Computed values

Within r2SCAN+rVV10, AgMnInTe3 in Cm is found to have a shear modulus of elasticity of 12.5 GPa, a Young's modulus of 34.2 GPa, a Poisson's coefficient ν of 0.37, a theoretical density of 5.62 g cm⁻³, an inverse volume compressibility of 43.2 GPa and a universal anisotropy index A^U of 0.97. In the lab, OZn (P63mc) shows a shear modulus of 45.6 GPa (ceramic, pore-free), a Poisson's ratio of 0.351 (ceramic, 298 K, 0.5% porosity) and a bulk modulus of 139.9 GPa (ultrasonics). In the lab, OZn (hexagonal (6mm), P63mc) shows a density of 5.68 g/cm³ (single crystal). In the lab, OZn (wurtzite, P63mc) shows a Young's modulus of 124 GPa (Voigt average from measured single-crystal stiffnesses). Within r2SCAN, OZn in Pbca is found to have a shear modulus of elasticity of 34.9 GPa, a Young's modulus of 96.4 GPa, a Poisson's coefficient ν of 0.38, a theoretical density of 5.47 g cm⁻³, an inverse volume compressibility of 131 GPa and a universal anisotropy index A^U of 0.25. Cl4O2PuTl2 in C2/m was studied in r2SCAN+rVV10, where its shear modulus of elasticity equals 7.8 GPa, its Young's modulus equals 21.1 GPa, its Poisson's coefficient ν equals 0.35, its theoretical density equals 6.20 g cm⁻³, its inverse volume compressibility equals 21.4 GPa and its universal anisotropy index A^U equals 1.7. Ag2CdS2Se2Sn in Fmm2 was studied in r2SCAN+rVV10, where its shear modulus of elasticity equals 12.2 GPa, its Young's modulus equals 34.2 GPa, its Poisson's coefficient ν equals 0.40, its theoretical density equals 5.38 g cm⁻³, its inverse volume compressibility equals 56.5 GPa and its universal anisotropy index A^U equals 1.2. Within r2SCAN, Ga3MoRu4 in I4/mmm is found to have a shear modulus of elasticity of 107 GPa, a Young's modulus of 280 GPa, a Poisson's coefficient ν of 0.31, a theoretical density of 10.7 g cm⁻³, an inverse volume compressibility of 249 GPa and a universal anisotropy index A^U of 0.00. Cu3ZnZr2 in P6_3/mmc was studied in r2SCAN, where its shear modulus of elasticity equals 56.8 GPa, its Young's modulus equals 147 GPa, its Poisson's coefficient ν equals 0.29, its theoretical density equals 7.87 g cm⁻³, its inverse volume compressibility equals 117 GPa and its universal anisotropy index A^U equals 0.03. Within r2SCAN+rVV10, C11H12O6 in P-1 is found to have a shear modulus of elasticity of 6.5 GPa, a Young's modulus of 16.8 GPa, a Poisson's coefficient ν of 0.30, a theoretical density of 1.58 g cm⁻³, an inverse volume compressibility of 13.0 GPa and a universal anisotropy index A^U of 5.5. Within r2SCAN, Y2V2Co15 in R-3m is found to have a shear modulus of elasticity of 70.8 GPa, a Young's modulus of 186 GPa, a Poisson's coefficient ν of 0.31, a theoretical density of 7.98 g cm⁻³, an inverse volume compressibility of 164 GPa and a universal anisotropy index A^U of 0.11. K4SiS4 in P42/nmc was studied in r2SCAN+rVV10, where its shear modulus of elasticity equals 11.0 GPa, its Young's modulus equals 28.9 GPa, its Poisson's coefficient ν equals 0.31, its theoretical density equals 2.08 g cm⁻³, its inverse volume compressibility equals 25.7 GPa and its universal anisotropy index A^U equals 1.1. Within r2SCAN, Ag2AsCuO4 in P1 is found to have a shear modulus of elasticity of 20.6 GPa, a Young's modulus of 56.7 GPa, a Poisson's coefficient ν of 0.38, a theoretical density of 6.44 g cm⁻³, an inverse volume compressibility of 71.7 GPa and a universal anisotropy index A^U of 1.7. Experiment gives InP (F-43m) a Young's modulus of 86 GPa, a density of 4.79 g/cm³ (theoretical density) and a bulk modulus of 71 GPa (from measured elastic constants). Experiment gives InP (zincblende, F-43m) a shear modulus of 36.5 GPa (isotropic polycrystal average) and a Poisson's ratio of 0.369 (single crystal, 300 K, stress and transverse strain within {111} plane, from measured elastic constants, ultrasonic wave velocities). wurtzite InP was studied in r2SCAN+rVV10, where its shear modulus of elasticity equals 33.4 GPa, its Young's modulus equals 86.5 GPa, its Poisson's coefficient ν equals 0.30, its theoretical density equals 4.75 g cm⁻³, its inverse volume compressibility equals 70.5 GPa and its universal anisotropy index A^U equals 0.23. Within r2SCAN, B2LaRh3 in P6/mmm is found to have a shear modulus of elasticity of 96.7 GPa, a Young's modulus of 252 GPa, a Poisson's coefficient ν of 0.30, a theoretical density of 9.52 g cm⁻³, an inverse volume compressibility of 209 GPa and a universal anisotropy index A^U of 0.63.